- RbMn(CN)$_3$ (space group P2$_1$/c): r²SCAN volume 16.7 Å³ per atom [experimental value: volume = 17.48 Å³/atom (293 K, diffraction)]
- GdOs$_2$Si$_2$ (space group I4/mmm): r²SCAN plasma frequency 4.74 eV, rms Fermi velocity 5.22 ×10⁵ m/s, resistivity times mean free path 12.2 ×10⁻¹⁶ Ω m², lowest plasma frequency 4.25 eV, highest plasma frequency 5.60 eV, resistivity times mean free path along best axis 9.04 ×10⁻¹⁶ Ω m²
- FeHP$_2$O$_7$ (space group P2$_1$/c): r2SCAN+U net magnetic moment 0.00 μB per atom
- Tc$_3$Ir (space group P6$_3$/mmc): r²SCAN mean Bader charge (Tc) 0.28 e, mean Bader charge (Ir) -0.85 e